grossular (Ca3Al2Si3O12); revPBE+D3; sound velocity, longitudinal 9.07 km/s; transverse elastic wave velocity 5.34 km/s; Debye temperature 805 K [expt.: longitudinal speed of sound 9.331 km/s (295 K, Voigt-Reuss-Hill average of measured elastic constants), transverse speed of sound 5.498 km/s (295 K, Voigt-Reuss-Hill average of measured elastic constants), Debye temperature 824 K (grossular garnet, 300 K)]
hexagonal ReB2; r²SCAN+D3; sound velocity, longitudinal 7.70 km/s; transverse elastic wave velocity 4.82 km/s; Debye temperature 756 K [expt.: Debye temperature 731 K (hexagonal ReB2 type, 295 K, from elastic constants, resonant ultrasound spectroscopy)]
In4Se3 in #58; BLYP (remark: it relaxed far from the starting structure); sound velocity, longitudinal 2.08 km/s; transverse elastic wave velocity 1.26 km/s; Debye temperature 123 K [expt.: longitudinal speed of sound 3.15 km/s (polycrystal, ultrasonic measurement), transverse speed of sound 1.81 km/s (polycrystal, ultrasonic measurement), Debye temperature 198 K (from elastic constants, ultrasonic pulse-echo)]
marcasite-type FeSe2 in #58; PBE+D3; sound velocity, longitudinal 6.01 km/s; transverse elastic wave velocity 3.70 km/s; Debye temperature 478 K [expt.: Debye temperature 366 K (calorimetric)]
layered perovskite Sr2RuO4; DFT-PBEsol; sound velocity, longitudinal 6.32 km/s; transverse elastic wave velocity 3.34 km/s; Debye temperature 468 K [expt.: Debye temperature 465 K (300 K, from elastic constants by resonant ultrasound spectroscopy)]
YTe3 in #63; r²SCAN+D4; sound velocity, longitudinal 3.38 km/s; transverse elastic wave velocity 1.88 km/s; Debye temperature 190 K [expt.: Debye temperature 184 K (in the charge-density-wave state, from the low-temperature heat capacity, on a single crystal)]
gamma-CuI in #216; optB88-vdW; sound velocity, longitudinal 3.25 km/s; transverse elastic wave velocity 1.56 km/s; Debye temperature 170 K [expt.: longitudinal speed of sound 2.797 km/s (zincblende, single crystal, 300 K, Hill average of single-crystal constants, ultrasonic pulse), Debye temperature 181 K (zincblende)]
trirutile CoSb2O6; vdW-DF2; sound velocity, longitudinal 6.43 km/s; transverse elastic wave velocity 3.56 km/s; Debye temperature 500 K
YAB (YAl3(BO3)4) in #155; vdW-DF3-opt2; sound velocity, longitudinal 9.07 km/s; transverse elastic wave velocity 4.71 km/s; Debye temperature 740 K [expt.: Debye temperature 820 K (calorimetric, approximate, from specific heat at 1.5-25 K)]
alpha-Sm; DFT (LDA); sound velocity, longitudinal 3.03 km/s; transverse elastic wave velocity 1.72 km/s; Debye temperature 182 K [expt.: longitudinal speed of sound 2.875 km/s (293 K), transverse speed of sound 1.64 km/s, Debye temperature 169 K (low-temperature limit)]
AlB2-type MnB2 in P6/mmm; DFT-r2SCAN; sound velocity, longitudinal 8.80 km/s; Debye temperature 900 K [expt.: Debye temperature 630 K (calorimetric, low-temperature heat capacity)]
wurtzite BeO in #186; DFT (LDA); sound velocity, longitudinal 12.0 km/s; transverse elastic wave velocity 7.23 km/s; Debye temperature 1264 K [expt.: longitudinal speed of sound 12.391 km/s (wurtzite, 298 K, Hill average of single-crystal elastic constants, ultrasonic pulse), transverse speed of sound 7.411 km/s (wurtzite, 298 K, Hill average from single-crystal constants, ultrasonic pulse), Debye temperature 1260 K (hexagonal)]
CsSCN in #62; PBE+D3; sound velocity, longitudinal 2.47 km/s; transverse elastic wave velocity 1.18 km/s; Debye temperature 126 K [expt.: Debye temperature 132 K (from elastic constants, from room-temperature ultrasonic elastic constants)]
C16 Zr2Ni in #140; PBE+D3; sound velocity, longitudinal 4.62 km/s; transverse elastic wave velocity 1.80 km/s; Debye temperature 229 K [expt.: longitudinal speed of sound 4.3 km/s (tetragonal CuAl2-type, 300 K, ultrasonic sound velocity), transverse speed of sound 1.801 km/s (tetragonal CuAl2-type, 300 K, ultrasonic sound velocity), Debye temperature 198 K (single crystal, from elastic constants, pulse-echo-overlap elastic constants at 4.2 K)]
fcc Pt; revPBE+D3; sound velocity, longitudinal 4.20 km/s; transverse elastic wave velocity 1.79 km/s; Debye temperature 244 K [expt.: longitudinal speed of sound 3.96 km/s (polycrystal, 293 K), transverse speed of sound 1730 m/s (293 K), Debye temperature 240 K (low-temperature value)]
rock-salt NaF in #225; SCAN; sound velocity, longitudinal 5.89 km/s; transverse elastic wave velocity 3.32 km/s; Debye temperature 476 K [expt.: longitudinal speed of sound 5.666 km/s (isotropic speed), transverse speed of sound 3.33 km/s (cubic, single crystal, 298 K), Debye temperature 492 K (NaCl structure, 298 K, from elastic constants)]